{"formula": "monoclinic Si₆GeCSn₄", "sg": "C2", "case": "-1.2% (001) biaxial strain", "xc": "DFT (r2SCAN)", "lattice parameter a [Å]": 5.583, "unit cell dimension b [Å]": 16.87, "unit cell dimension c [Å]": 5.706, "volumetric mass density [g/cm3]": 4.499, "⟨dNN⟩ [Å]": 2.293, "minimum distance from Sn to its nearest neighbors [Å]": 2.267}
{"formula": "tetragonal In₂ScYN₄", "sg": "I-4m2", "case": "+1.5% (001) biaxial strain", "xc": "DFT (r2SCAN)", "lattice parameter a [Å]": 4.804, "unit cell dimension c [Å]": 9.131, "volumetric mass density [g/cm3]": 6.613, "⟨dNN⟩ [Å]": 2.255, "minimum distance from N to its nearest neighbors [Å]": 2.221, "largest N–ligand distance in the first coordination shell [Å]": 2.403}
{"formula": "PdP2O6", "sg": "Pmna", "case": "+1.5% uniaxial strain along [100]", "xc": "hybrid DFT (HSE06)", "lattice parameter a [Å]": 12.63, "unit cell dimension b [Å]": 4.662, "unit cell dimension c [Å]": 4.347, "volumetric mass density [g/cm3]": 3.430, "⟨dNN⟩ [Å]": 1.570, "minimum distance from O to its nearest neighbors [Å]": 1.492, "expt.": "PdP2O6 (Pmna): a = 12.472, b = 4.571, c = 4.233 Å (diffraction, on the paper's own axes)"}
{"formula": "tetragonal ZnCuLa₄", "sg": "P4/mmm", "xc": "DFT-PBEsol", "lattice parameter a [Å]": 3.710, "unit cell dimension c [Å]": 11.63, "volumetric mass density [g/cm3]": 7.102, "⟨dNN⟩ [Å]": 3.129}
{"formula": "hexagonal MoZrSi", "sg": "P-62m", "xc": "DFT (r2SCAN)", "lattice parameter a [Å]": 7.059, "unit cell dimension c [Å]": 3.505, "volumetric mass density [g/cm3]": 7.090, "⟨dNN⟩ [Å]": 2.639}
{"formula": "CsLaIn2I6", "sg": "R3", "case": "+1.6% biaxial strain in the (0001) plane", "xc": "DFT (r2SCAN)", "lattice parameter a [Å]": 8.911, "unit cell dimension c [Å]": 22.70, "volumetric mass density [g/cm3]": 4.030, "⟨dNN⟩ [Å]": 3.304, "minimum distance from I to its nearest neighbors [Å]": 3.173, "largest I–ligand distance in the first coordination shell [Å]": 3.811}
{"formula": "cubic Al₄ScY", "sg": "F-43m", "xc": "DFT-PBEsol", "lattice parameter a [Å]": 7.674, "volumetric mass density [g/cm3]": 3.553, "⟨dNN⟩ [Å]": 2.867}
{"formula": "rhombohedral SnZnAs₂", "sg": "R3m", "xc": "DFT (r2SCAN)", "lattice parameter a [Å]": 4.153, "unit cell dimension c [Å]": 20.33, "volumetric mass density [g/cm3]": 5.479, "⟨dNN⟩ [Å]": 2.509, "expt.": "SnZnAs2 (I-42d): density 5.53 g/cm³ (298 K, pycnometry)"}
{"formula": "monoclinic Cd₃MgSe₄", "sg": "C2/m", "xc": "DFT (r2SCAN)", "lattice parameter a [Å]": 13.22, "unit cell dimension b [Å]": 3.986, "unit cell dimension c [Å]": 6.909, "volumetric mass density [g/cm3]": 6.273, "⟨dNN⟩ [Å]": 2.795, "lattice parameter β (conventional cell) [°]": 99.98}
{"formula": "Sn2PtS6", "sg": "C2/m", "xc": "rVV10", "lattice parameter a [Å]": 12.95, "unit cell dimension b [Å]": 3.707, "unit cell dimension c [Å]": 8.446, "volumetric mass density [g/cm3]": 5.218, "⟨dNN⟩ [Å]": 2.512, "lattice parameter β (conventional cell) [°]": 101.2}
{"formula": "cubic CmPt₂", "sg": "Fd-3m", "xc": "DFT-PBEsol", "lattice parameter a [Å]": 7.629, "volumetric mass density [g/cm3]": 19.06, "⟨dNN⟩ [Å]": 2.852}
{"formula": "orthorhombic Cu₂SiSe₃", "sg": "Cmc2₁", "xc": "DFT (r2SCAN)", "lattice parameter a [Å]": 11.56, "unit cell dimension b [Å]": 6.718, "unit cell dimension c [Å]": 6.397, "volumetric mass density [g/cm3]": 5.244, "⟨dNN⟩ [Å]": 2.317, "expt.": "Cu2SiSe3 (β, monoclinic, Cc): density 5.15 g/cm³"}
{"formula": "Ti4PAsBiSb", "sg": "P2/m", "xc": "DFT (r2SCAN)", "lattice parameter a [Å]": 6.484, "unit cell dimension b [Å]": 3.689, "unit cell dimension c [Å]": 6.776, "volumetric mass density [g/cm3]": 6.782, "⟨dNN⟩ [Å]": 2.547, "lattice parameter β (conventional cell) [°]": 108.4}
{"formula": "Ca2SnO4", "sg": "Pbam", "case": "-1.5% biaxial strain in the (001) plane", "xc": "hybrid DFT (HSE06)", "lattice parameter a [Å]": 5.651, "unit cell dimension b [Å]": 9.595, "unit cell dimension c [Å]": 3.289, "volumetric mass density [g/cm3]": 4.895, "⟨dNN⟩ [Å]": 2.135, "minimum distance from Ca to its nearest neighbors [Å]": 2.323, "expt.": "Ca2SnO4 (Pbam): a = 5.754, b = 9.702, c = 3.266 Å (diffraction, on the paper's own axes)"}
{"formula": "tetragonal MoCs₂OBr₅", "sg": "I4mm", "xc": "hybrid DFT (HSE06)", "lattice parameter a [Å]": 7.729, "unit cell dimension c [Å]": 10.90, "volumetric mass density [g/cm3]": 3.965, "⟨dNN⟩ [Å]": 2.667}
{"formula": "monoclinic Al₅Co₂", "sg": "C2/m", "xc": "DFT (r2SCAN)", "lattice parameter a [Å]": 8.398, "unit cell dimension b [Å]": 3.588, "unit cell dimension c [Å]": 6.088, "volumetric mass density [g/cm3]": 4.614, "⟨dNN⟩ [Å]": 2.535, "lattice parameter β (conventional cell) [°]": 97.42, "expt.": "Al5Co2 (P63/mmc): density 4.329 g/cm³ (X-ray)"}
{"formula": "rhombohedral SnPbSSe", "sg": "R3m", "case": "+1.6% axial strain in the [1-100] direction", "xc": "DFT (r2SCAN)", "lattice parameter a [Å]": 4.285, "unit cell dimension c [Å]": 41.52, "volumetric mass density [g/cm3]": 6.653, "⟨dNN⟩ [Å]": 2.869, "minimum distance from S to its nearest neighbors [Å]": 2.802, "largest S–ligand distance in the first coordination shell [Å]": 3.148}
{"formula": "kesterite ZnCu₂GeS₄", "sg": "I-4", "xc": "hybrid DFT (HSE06)", "lattice parameter a [Å]": 5.355, "unit cell dimension c [Å]": 10.56, "volumetric mass density [g/cm3]": 4.314, "⟨dNN⟩ [Å]": 2.275, "minimum distance from Zn to its nearest neighbors [Å]": 2.342, "largest Zn–ligand distance in the first coordination shell [Å]": 2.342, "expt.": "a = 5.342, c = 10.51 Å (X-ray diffraction); ZnCu2GeS4 (orthorhombic, Pmn21): density 4.35 g/cm³"}
{"formula": "h-BN", "xc": "r²SCAN+rVV10", "lattice parameter a [Å]": 2.501, "unit cell dimension c [Å]": 6.525, "volumetric mass density [g/cm3]": 2.333, "⟨dNN⟩ [Å]": 1.444, "N–neighbour distance averaged over the 3 closest atoms [Å]": 1.444, "expt.": "a = 2.51, c = 6.69 Å (hexagonal, graphite-like (B12)), density 2.25 g/cm³ (layered, graphite-like)"}
{"formula": "rhombohedral TiSiC₂", "sg": "R3m", "case": "+0.5% axial strain in the [0001] direction", "xc": "DFT (r2SCAN)", "lattice parameter a [Å]": 3.180, "unit cell dimension c [Å]": 16.11, "volumetric mass density [g/cm3]": 3.530, "⟨dNN⟩ [Å]": 1.933, "minimum distance from C to its nearest neighbors [Å]": 1.903, "largest C–ligand distance in the first coordination shell [Å]": 2.091}
{"formula": "HfZrV10", "sg": "C2/m", "case": "-1.6% biaxial strain in the (001) plane", "xc": "DFT (r2SCAN)", "lattice parameter a [Å]": 8.843, "unit cell dimension b [Å]": 6.068, "unit cell dimension c [Å]": 6.919, "volumetric mass density [g/cm3]": 7.355, "⟨dNN⟩ [Å]": 2.532, "minimum distance from Zr to its nearest neighbors [Å]": 2.681}
{"formula": "tetragonal In₄N₂PAs", "sg": "I-4", "xc": "DFT (r2SCAN)", "lattice parameter a [Å]": 5.529, "unit cell dimension c [Å]": 10.76, "volumetric mass density [g/cm3]": 5.990, "⟨dNN⟩ [Å]": 2.291, "In–neighbour distance averaged over the 2 closest atoms [Å]": 2.196}
{"formula": "orthorhombic CuNiLa₂", "sg": "Amm2", "xc": "DFT-PBEsol", "lattice parameter a [Å]": 4.400, "unit cell dimension b [Å]": 3.838, "unit cell dimension c [Å]": 10.82, "volumetric mass density [g/cm3]": 7.269, "⟨dNN⟩ [Å]": 2.752}
{"formula": "ZnSiN2", "sg": "R-3m", "case": "at 6 GPa", "xc": "DFT-PBEsol", "lattice parameter a [Å]": 2.801, "unit cell dimension c [Å]": 14.77, "volumetric mass density [g/cm3]": 6.029, "⟨dNN⟩ [Å]": 1.972, "minimum distance from N to its nearest neighbors [Å]": 1.905, "largest N–ligand distance in the first coordination shell [Å]": 1.905}